Simulation summary

| crystal | space group | system | experimental value | functional | remark | result |
|---|---|---|---|---|---|---|
| MgScS2 | R-3m | - | - | HSE12s | - | volume per atom 17.4 Å³/atom |
| MnAg2I6 | Fm-3m | - | - | vdW-DF2 | doubtful: it includes the strain energy of another functional's geometry | formation energy -0.38 eV/atom |
| Al4N2AsSb | Pmm2 | - | - | r2SCAN meta-GGA | doubtful: the k-mesh, or the interpolation on it, may be too coarse | volume per atom 16.5 Å³/atom |
| PbTl2Br4 | C2/m | uniaxial strain ∥ [100]: -3.6%, transverse dimensions constant | - | mBEEF | - | m_e* 0.34 m_0 |
| Mo5TiGe2 | P-4m2 | pressurized to 12 GPa | - | r2SCAN meta-GGA | - | volume per atom 14.4 Å³/atom |
| ordered Mg0.4Cd0.6Te | I-4m2 | - | - | GGA-PBEsol | - | compression modulus 39 GPa |
| Co2Mg4YSr | Amm2 | keeping the SrYMg4Pt2 lattice | - | mBEEF | - | mean density of states in a window of roughly ±0.2 eV centred on E_F 0.613 states/eV per atom; spin polarisation near the Fermi level -11.36 %; largest single-site spin moment (m_max) 1.797 μ_B |
| Fe3Co4Si2 | P-3m1 | - | - | SevenNet-l3i5 (machine-learned potential) | - | formation energy -0.37 eV/atom |
| MnCs3O4 | I-42m | keeping the Cs3ReO4 lattice | - | HSE06 hybrid DFT | - | magnetization M 0.25 μB/atom |
| GaAg2Ca3 | P4/mmm | - | - | r2SCAN meta-GGA | - | unit-cell parameter a 3.616 angstrom; cell length c 11.37 angstrom; crystal density 4.534 g cm⁻³; ⟨d_NN⟩ 3.178 angstrom |
| V2Ag2MgBaO8 | P-3 | - | - | HSE06 hybrid DFT | - | unit-cell parameter a 5.520 angstrom; cell length c 7.260 angstrom; crystal density 5.263 g cm⁻³; ⟨d_NN⟩ 1.904 angstrom |
| tetragonal rutile tin dioxide | - | under +0.75% shear between [110] and [001] | SnO2 (P42/mnm): band gap 3.5 eV (n-type electrode) | PBEsol+D3 | - | calculated bandgap energy 0.40 eV |
| W2FeB2 | P4/mbm | +0.5% uniaxial strain along [001] | - | TPSS | - | volume per atom 10.5 Å³/atom |
| SnAl2CdO6 | P-3m1 | (0001) in-plane biaxial strain of +2%, no out-of-plane cell relaxation | - | rev-vdW-DF2 | - | calculated bandgap energy 0.00 eV |
| C8H8OS2 | P-1 | - | - | rVV10 | doubtful | m_e* 4.03 m_0 |
| Mn3GeSn2 | P6/mmm | AFM stacking of FM (0001) layers | - | r2SCAN meta-GGA | - | volume per atom 18.3 Å³/atom |
| GeSb4Se7 | P-3m1 | pressurized to 2 GPa | - | r2SCAN+rVV10 | - | ΔV/V -4.420 % |
| weberite-type NbLa3O7 | Pnma | (100) plane strained biaxially by -2.4% | - | optPBE-vdW | doubtful | m_e* 1.68 m_0 |
| In2ZrCl6 | P-31m | at 3 GPa | - | r2SCAN+rVV10 | - | volume per atom 27.1 Å³/atom |
| VOBr3 | Aem2 | - | - | rev-vdW-DF2 | - | volume per atom 30.9 Å³/atom |
| Mg2SrP2 | I4/mmm | - | - | r2SCAN meta-GGA | - | formation energy -1.01 eV/atom |
| MnAu3NaTe4 | P-43m | keeping the NaAu3TiTe4 lattice | - | rMS-RPBEl | - | magnetization M 0.35 μB/atom |
| iron monostannide (FeSn) | P6/mmm | - | ordered moment 1.85 μB (for Fe, at 100 K, by neutron diffraction, on a powder) | GGA-PBEsol | - | mean density of states in a window of roughly ±0.2 eV centred on E_F 0.886 states/eV per atom; spin polarisation near the Fermi level -22.12 %; largest single-site spin moment (m_max) 1.788 μ_B; orbital moment of the most magnetic element 0.057 μ_B |
| MgPbS2 | Pmc21 | - | - | HSE06 hybrid DFT | - | calculated smallest valence-to-conduction band gap at the same k-point 3.098 eV |
| BaSe2Mo2O11 | Cmc21 | (010) in-plane biaxial strain of +2.25%, no out-of-plane cell relaxation | - | optB88-vdW | doubtful | m_h* (harmonic average over directions) 6.252 m_0 |
| ordered Ga0.2Al0.8Sb0.4As0.6 | I-4m2 | - | - | GGA-PBEsol | - | compression modulus 64 GPa |
| MoWTaN3 | R3 | - | - | vdW-DF2 | - | calculated bandgap energy 0.00 eV |
| IrV7 | I4/mmm | - | - | r2SCAN+SOC | - | volume per atom 13.2 Å³/atom |
| Ga2Co3Mn | P-3m1 | -1.2% [1-100] uniaxial strain | - | GGA-PBEsol | doubtful | spin polarisation near the Fermi level 39.97 % |
| AlGaCdSe2TeS | P1 | - | - | PET-OMAD-S+D3(BJ) (machine-learned potential) | - | lowest zone-centre optic mode frequency (negative when imaginary) 36.01 1/cm |
| SrMgAg5 | I-4m2 | +0.5% biaxial strain in the (001) plane | - | GGA-PBEsol | - | volume per atom 20.1 Å³/atom |
| tungsten dioxide (WO2) | Fm-3m | - | - | vdW-DF2 | - | compression modulus 260 GPa |